formula	space group	system	functional	remark	result	experiment
4H-tin(IV) sulfide	-	scandium substitutional on tin (ScSn), 1 in every 8 substituted	PET-OMAD-S (machine-learned potential)	doubtful: it includes the strain energy of another functional's geometry	substitutional energy -2.33 eV	-
BiIn<sub>2</sub>Ti<sub>5</sub> (100) surface	I4/mmm	film thickness 6.3 Å	DFT (PBEsol)	-	surface energy σ 1.45 J/m^2	-
YNi3Si3	I4/mmm	-	DFT (r2SCAN)	-	mean density of states in a window of roughly ±0.4 eV centred on E<sub>F</sub> 0.351 states/eV per atom	-
NbMnAs	P-62m	neutral Mn vacancy, 27-atom cell	r2SCAN+rVV10	not the ground state	mean density of states in a window of roughly ±0.4 eV centred on E<sub>F</sub> 0.639 states/eV per atom; DOS spin polarization near E<sub>F</sub> 4.21 %; net spin magnetization integrated over the cell 27.13 μ_B; highest spin moment of any atom 3.492 μ_B	-
WHfO<sub>5</sub>	Pm	-	SCAN	-	atomic volume 12.6 Å³/atom	-
CeYbSe<sub>3</sub> (100) surface	Cmcm	film thickness 4.0 Å	DFT (r2SCAN)	4f levels left out	valence band maximum below the vacuum level 5.99 eV	-
MoTe<sub>2</sub> (molybdenum ditelluride)	-	2D form	DFT (r2SCAN)	-	theoretical maximum bandgap in the neighbourhood of the Fermi energy 1.120 eV; theoretical HOMO-LUMO gap 1.120 eV	-
SnW<sub>2</sub>TaS<sub>8</sub>	-	selenium substitutional on sulfur (SeS) (next to 3 W) in a sheet, 1 in every 32 substituted	r2SCAN+SOC	doubtful: it includes the strain energy of another functional's geometry	substitutional energy 0.42 eV	-
Ga<sub>2</sub>Pd<sub>3</sub>Mg<sub>3</sub>	Cmcm	-	r2SCAN-L	-	mean density of states in a window of roughly ±0.4 eV centred on E<sub>F</sub> 0.350 states/eV per atom	-
Al<sub>5</sub>Ge	Cmmm	neutral germanium vacancy (VGe), periodic cell with 36 atoms	DFT-LDA	-	mean density of states in a window of roughly ±0.4 eV centred on E<sub>F</sub> 0.410 states/eV per atom	-
orthorhombic silicon diarsenide	-	-	HSE06+D3	-	lattice parameter a 10.30 Å; lattice constant b 15.13 Å; lattice parameter c 3.633 Å; volumetric mass density 4.175 g/cm3; mean distance to the closest neighbouring atom 2.374 Å; mean layer spacing 7.564 Å	a = 10.37, b = 14.53, c = 3.64 Å (on the paper's own axes), density 4.3 g/cm³
Mg<sub>2</sub>BrI<sub>3</sub>	Pm	neutral iodine vacancy (VI) (site 1 of 3), 24-atom cell, chemical potentials of the pure elements	HSE06+D3(BJ)	doubtful: it includes the strain energy of another functional's geometry	E<sub>form</sub> 4.16 eV	-
TaNbVO6	Cm	-	LDA+U	doubtful: it includes the strain energy of another functional's geometry	mixing enthalpy with respect to C2/m Ta<sub>2</sub>VO<sub>6</sub> and C2/m Nb<sub>2</sub>VO<sub>6</sub> -0.852 meV atom⁻¹	-
1T-platinum(IV) sulfide	-	-	DFT-LDA	doubtful: it relaxed to a cell whose proportions differ from the given one's by over 8%	single-crystal elastic constant C44 67.61 GPa; Poisson's ratio (Voigt–Reuss–Hill average) 0.208	-
β-molybdenum diboride	R-3m	manganese substitutional on molybdenum (MnMo), 1 in every 8 substituted	optB88-vdW	doubtful: it includes the strain energy of another functional's geometry	substitutional energy 0.68 eV	-
Ga<sub>3</sub>Pd<sub>2</sub>RhSc<sub>3</sub>	P-62m	neutral palladium vacancy (VPd), periodic cell with 27 atoms	DFT (PBEsol)	-	mean density of states in a window of roughly ±0.4 eV centred on E<sub>F</sub> 0.637 states/eV per atom	-